{"formula": "VCo3", "sg": "Pm-3m", "case": "Nb substituting for Co, 16.7% Nb", "xc": "r²SCAN", "density of states within about 0.4 eV of the Fermi energy [states/eV per atom]": 0.899}
{"formula": "AuAgCuIn", "sg": "P3m1", "xc": "SOGGA", "density of states within about 0.2 eV of the Fermi energy [states/eV per atom]": 0.309}
{"formula": "Zr₅Ti₃N₄", "sg": "Pmm2", "case": "neutral interstitial H (Hᵢ), calculated in a cell of 36 atoms", "xc": "r²SCAN", "maximum host-atom displacement [angstrom]": 0.091}
{"formula": "AgInSe2O8", "sg": "C2/m", "case": "S substituting for O (site 2 of 3), 1 in 32", "xc": "SevenNet-0 (machine-learned potential)", "ΔE_sub [eV]": 1.3}
{"formula": "Hf2CrSi2", "sg": "P4/mbm", "case": "W substituting for Cr, 1 in 6", "xc": "LDA", "remark": "doubtful: it includes the strain energy of another functional's geometry", "ΔE_sub [eV]": -0.4}
{"formula": "TaNbMoP₃(010)", "sg": "Amm2", "case": "6.5 Å thick layer", "xc": "GGA-PBEsol", "remark": "doubtful: the cells may differ in a second way, such as a distortion that only some of them made, so their differences needn't come from the stated change", "density of states within about 0.2 eV of the Fermi energy [states/eV per atom]": 0.648}
{"formula": "Y₃Rh₂Sn", "case": "(101) thin film, ~10 Å thick, indexed on the ordered crystal's axes, outermost Rh replaced by Co", "xc": "HSEsol", "density of states within about 0.2 eV of the Fermi energy [states/eV per atom]": 0.373}
{"formula": "WP₂", "sg": "C2/m", "case": "W-site Sn (Sn_W), 1 of 12 replaced", "xc": "optB88-vdW", "density of states within about 0.4 eV of the Fermi energy [states/eV per atom]": 0.360}
{"formula": "Sc₄RuRh₂Sn", "sg": "R3̄m", "case": "neutral Sc-on-Ru antisite defect (Sc_Ru), 32-atom supercell, referenced to the pure elements", "xc": "r2SCAN+SOC", "remark": "doubtful: it includes the strain energy of another functional's geometry", "ΔE_f [eV]": 2.3}
{"formula": "UGeTe", "sg": "I4/mmm", "xc": "HSE", "largest single-site spin moment (m_max) [μ_B]": 2.049, "measured": "ordered moment = 1.5 μB (for U, 4 K, neutron powder diffraction)"}
{"formula": "1T-SnSe₂", "sg": "P3̄m1", "xc": "HSE", "computed max. energy gap near E_F [eV]": 1.336, "computed HOMO-LUMO energy gap ΔE_HL [eV]": 1.336, "measured": "band gap = 1.05 eV (approximate value)"}
{"formula": "LiOH", "sg": "P4/nmm", "case": "neutral O vacancy defect (v_O), calculated in a cell of 24 atoms", "xc": "B1WC", "computed max. energy gap near E_F [eV]": 5.580, "computed HOMO-LUMO energy gap ΔE_HL [eV]": 5.580}
{"formula": "Ba₃Ga₅", "sg": "P6₃/mmc", "case": "Ba-site La (La_Ba) (18-fold site), 1 of 12 replaced", "xc": "PET-MAD-S 1.6 (machine-learned potential)", "ΔE_sub [eV]": 0.7}
{"formula": "ThCr2Si2-type BaRu2As2", "sg": "I4/mmm", "case": "(101) surface, 7.8 Å film", "xc": "GGA-PBEsol", "γ_surf [J/m²]": 1.4}
{"formula": "Mg₄Pd₃", "sg": "R3̄", "case": "neutral Mg vacancy defect (v_Mg) (next to 2 Mg and 6 Pd), Pd-rich case, periodic cell with 28 atoms", "xc": "GGA-PBEsol", "ΔE_f [eV]": -0.9}
{"formula": "TiNbSi₂As₂", "sg": "P4mm", "case": "Ti-site Mn (Mn_Ti), 1 of 4 replaced", "xc": "r²SCAN", "ΔE_sub [eV]": 2.2}